First-principles data

* Bi2Na2O2SSe [P4mm], -0.75% uniaxial strain along [001]: PBEsol computed bandgap 0.90 eV
* rock-salt calcium oxide, -1% biaxial strain in the (110) plane: mBJ computed bandgap 5.25 eV [measured: unstrained CaO (Fm-3m): band gap = 6.9 eV (direct, from optical data)]
* germanium telluride [R-3m]: HSEsol+SOC computed bandgap 0.00 eV [measured: GeTe (R3m): optical gap = 0.8 eV (crystalline, approximate absorption edge, probably Burstein-shifted above the true gap)]
* IrTi3Ta2 [R-3m]: SCAN+rVV10 computed bandgap 0.00 eV
* B20 AlPt [P2_13], +3.6% uniaxial strain along [111]: HSE06 computed bandgap 0.00 eV [measured: unstrained AlPt (P213): band gap = 0 eV (a metal, no gap)]
* AgCoS2 [R-3m]: PBEsol computed bandgap 0.19 eV
* Ga3Al3InP4Sb3 [Cm], +1.5% biaxial strain in the (001) plane: HSE06 computed bandgap 0.94 eV
* YBrCl2 [P1]: N12-SX computed bandgap 5.63 eV
* chalcopyrite zinc silicon phosphide, +0.5% biaxial strain in the (001) plane: DD-RSH-CAM computed bandgap 1.90 eV [measured: unstrained ZnSiP2 (chalcopyrite, I-42d): band gap = 2.07 eV (pseudodirect)]
* lithium hexafluorotantalate [C2/m]: HSE06 computed bandgap 8.51 eV
* Mg5S4Se [R3m]: revPBE0 computed bandgap 4.47 eV
* TaLaCa2O6 [R-3], at 20 GPa: DD-RSH-CAM+SOC computed bandgap 6.56 eV